DFT results

Task: estimate the PBEsol result for Sr2InReO6 (P21/c).
Answer: volume per atom 13.1 Å³/atom

Q: What does PET-OMat-S (machine-learned potential) give for Co4CuNi3P4 (I-42m)?
A: The volume per atom is 11.0 Å³/atom.

Task: estimate the PET-MAD-S 1.6+D3(BJ) (machine-learned potential) result for Sn3PtS8 (P-3m1).
Answer: volume per atom 21.7 Å³/atom

Q: What does r2SCAN give for AuInSe₂ (Fmm2)?
A: The volume per atom is 28.9 Å³/atom.

Task: estimate the SCAN result for ZrVN₂ (P4/mmm).
Answer: volume per atom 11.0 Å³/atom

Task: estimate the PBEsol result for monoclinic Cu₂GeS₃.
Answer: volume per atom 17.9 Å³/atom

Q: What does r2SCAN+SOC give for Au₅Cu (P-62m)?
A: The volume per atom is 16.5 Å³/atom.

Q: What does MACE-MPA-0 (machine-learned potential) give for Ni₃PdGe₄ (Cc)?
A: The volume per atom is 14.5 Å³/atom.

Q: What does PET-OMat-S (machine-learned potential) give for Tm₂Pd₂In (P4/mbm)?
A: The volume per atom is 21.6 Å³/atom.

Q: What does r2SCAN give for Fe₂NiPt (P4/mmm)?
A: The volume per atom is 12.7 Å³/atom.

Task: estimate the PET-OMAD-S (machine-learned potential) result for La₂AuZnSi₂ (P-6m2).
Answer: volume per atom 22.2 Å³/atom

Task: estimate the HSE06 result for W₂AlInO₈ (P-3m1).
Answer: volume per atom 17.7 Å³/atom

Task: estimate the MACE-MPA-0 (machine-learned potential) result for Fe₆Pd₃PtNi₄ (P1).
Answer: volume per atom 12.9 Å³/atom

Task: estimate the MACE-MPA-0 (machine-learned potential) result for Au2Ag7PdSn2 (Cm).
Answer: volume per atom 18.7 Å³/atom

Task: estimate the vdW-DF result for SnGe₃Te₄ (Amm2).
Answer: volume per atom 35.0 Å³/atom

Task: estimate the HSEsol result for Zr₂GaN (R-3m).
Answer: volume per atom 15.6 Å³/atom

Q: What does LDA give for Al2BAs3 (Imm2)?
A: The volume per atom is 19.0 Å³/atom.

Task: estimate the PET-OMat-S (machine-learned potential) result for Zr₂TaGe₂ (P4/mbm).
Answer: volume per atom 18.6 Å³/atom

Q: What does PET-OMAD-S+D3(BJ) (machine-learned potential) give for Mg₂SeIBr (C2/m)?
A: The volume per atom is 24.4 Å³/atom.

Task: estimate the PBEsol result for Ba2Se3 (P-1).
Answer: volume per atom 32.7 Å³/atom

Task: estimate the PBEsol result for HfZr₂TiS₈ (C222).
Answer: volume per atom 22.0 Å³/atom

Q: What does PBEsol give for MgY₂Te₄ (C2/m)?
A: The volume per atom is 31.1 Å³/atom.

Task: estimate the MACE-MPA-0 (machine-learned potential) result for Ba2CoB2O6 (C2/m) (remark: not the ground state).
Answer: volume per atom 13.7 Å³/atom

Q: What does r2SCAN give for Ti₄Ir₃ (R-3)?
A: The volume per atom is 14.9 Å³/atom.

Task: estimate the HSE06 result for MgWO₄ (I4₁/a).
Answer: volume per atom 11.0 Å³/atom
In experiments on MgWO4 (P2/c), the volume is 11.00 Å³/atom (diffraction).

Q: What does r2SCAN give for ZrTa₃Si₄C₈ (P1)?
A: The volume per atom is 12.0 Å³/atom.

Q: What does r2SCAN give for Hf4ZrC5 (I4/m)?
A: The volume per atom is 12.6 Å³/atom.

Task: estimate the r2SCAN-L result for Nb₂V₂B₃ (C2/m).
Answer: volume per atom 12.3 Å³/atom

Q: What does MEAM (force field) give for Pd₂Ni (Immm)?
A: The volume per atom is 13.7 Å³/atom.

Q: What does PET-MAD-S 1.6 (machine-learned potential) give for HfPdCuIn (F-43m)?
A: The volume per atom is 16.8 Å³/atom.

Q: What does r2SCAN give for CrIr₅RhPd (P4/mmm)?
A: The volume per atom is 14.1 Å³/atom.

Q: What does PBEsol give for CaYAl₂Si₂ (C2/m)?
A: The volume per atom is 20.5 Å³/atom.